Computed values

[PBEsol] rhombohedral RbAg2RhF6 (space group No. 148), biaxially strained by +1.6% in the (11-20) plane: energy relative to the unstrained cell = 1.055 meV/atom, mean in-plane stress, positive in tension = 0.640 GPa
[PBEsol] rhombohedral Tl3AsSe3 (space group No. 160), under 1.5 GPa (remark: without LO-TO splitting): highest zone-center phonon = 235 cm-1
[EV93] orthorhombic HfZrSn2O8 (space group No. 71): mean electronic relative permittivity = 4.333, long-wavelength refractive index (mean over directions) = 2.082
[HSE06] tetragonal CuZn2GaTe4 (space group No. 121), biaxially strained by -0.8% in the (100) plane: calculated band gap = 1.70 eV
[HSE06] YAgTe2 (space group P3m1): calculated smallest direct gap = 2.308 eV
[r²SCAN+D3(BJ)-ATM] tetragonal Fr2K2OBr2 (space group No. 139): formation energy = -1.75 eV/atom
[PBEsol] tetragonal CaZnCuGe2 (space group No. 119): volume = 17.6 Å³/atom
[SG4] Sc4Si3 (space group I-43d): volume = 19.0 Å³/atom
[r2SCAN] rhombohedral Ta2C (space group No. 166): volume = 13.9 Å³/atom [lab value: Ta2C (P-3m1): volume = 13.77 Å³/atom (293 K, diffraction)]
[r2SCAN] orthorhombic Hg4MgSe2Te3 (space group No. 44): formation energy = -0.41 eV/atom
[r²SCAN+SOC] orthorhombic RuRhPtAl3 (space group No. 38), biaxially strained by -1.5% in the (001) plane: density of states within about 0.2 eV of the Fermi level = 0.199 states/eV per atom
[HISS] orthorhombic YIn2AlN4 (space group No. 25): transverse speed of sound in a polycrystal = 3.186 km/s, elastic Debye temperature = 437.9 K
[HSE06] ilmenite-type ZnSiO3 (space group No. 148), uniaxially strained by -2.25% along [1-100]: calculated band gap = 5.95 eV
[HISS] orthorhombic CdHg2ZnTe2S2 (space group No. 38): electron effective mass = 0.10 m_e
[PET-OMat-S (machine-learned potential)] orthorhombic Zn4Al (space group No. 65) (remark: without LO-TO splitting): highest zone-center phonon = 284 cm-1
[r2SCAN] tetragonal CsAcF4 (space group No. 123), +3% [001] uniaxial strain, lateral dimensions fixed: static dielectric constant = 7.9
[r2SCAN] orthorhombic CaMgS2 (space group No. 63): electron effective mass = 0.57 m_e
[PBEsol] cubic NbIrCu4 (space group No. 216): bulk modulus = 228 GPa
[HSE06] rhombohedral In2B2P3Sb (space group No. 160): formation energy = 0.08 eV/atom
[r²SCAN+D3(BJ)] Ca3S2Se (space group Immm): hole mass (harmonic mean over directions) = 0.535 m_e
[WC] cubic TiTa2Mo (space group No. 225): volume = 16.7 Å³/atom
[r2SCAN] rhombohedral Al4PAs2Sb (space group No. 160): lattice constant a = 4.063 Å, lattice constant c = 39.94 Å, density = 3.581 g/cm³, mean distance to the nearest neighbour = 2.450 Å, shortest distance from P to its first shell of neighbours = 2.374 Å, longest distance from P to its first shell of neighbours = 2.450 Å
[WC] orthorhombic BaY2S2Se2 (space group No. 66), at the lattice parameters of BaIn2S2Se2: calculated band gap = 1.88 eV
[PET-OMat-S (machine-learned potential)] cubic WNi3 (space group No. 223) (remark: without LO-TO splitting): highest zone-center phonon = 400 cm-1
[PBEsol] trigonal SrInAs (space group No. 156) (remark: doubtful): static dielectric constant = 19.9
[PBEsol] monoclinic ZnSc2SeS3 (space group No. 8) (remark: without LO-TO splitting): highest zone-center phonon = 350 cm-1
[MACE-MPA-0 (machine-learned potential)] Sc2TiGeC (space group P4/mmm) (remark: without LO-TO splitting): highest zone-center phonon = 480 cm-1
[PBEsol] brownmillerite Ca2Co2O5 (space group No. 46) (remark: not the ground state): density of states within about 0.4 eV of the Fermi level = 0.640 states/eV per atom, spin polarisation near the Fermi level = -46.46 %, largest spin moment on one atom = 2.480 μB
[HSE06] tetragonal Pb2ScNbO6 (space group No. 123) (remark: doubtful): hole mass (harmonic mean over directions) = 0.473 m_e
[PBEsol] ceria (CeO2): lattice constant a = 5.405 Å, density = 7.241 g/cm³, mean distance to the nearest neighbour = 2.340 Å, shortest distance from O to its first shell of neighbours = 2.340 Å, longest distance from O to its first shell of neighbours = 2.340 Å [lab value: a = 5.41 Å (fluorite, X-ray diffraction), density = 7.3 g/cm³ (approximate)]
[PET-MAD-S 1.6 (machine-learned potential)] tetragonal SrTiPt2In (space group No. 119), at the lattice parameters of SrTiPt2Al: lowest optical phonon at the zone centre (negative if imaginary) = 86.16 cm⁻¹
[r2SCAN] monoclinic La2SbSe (space group No. 12): density of states within about 0.4 eV of the Fermi level = 0.451 states/eV per atom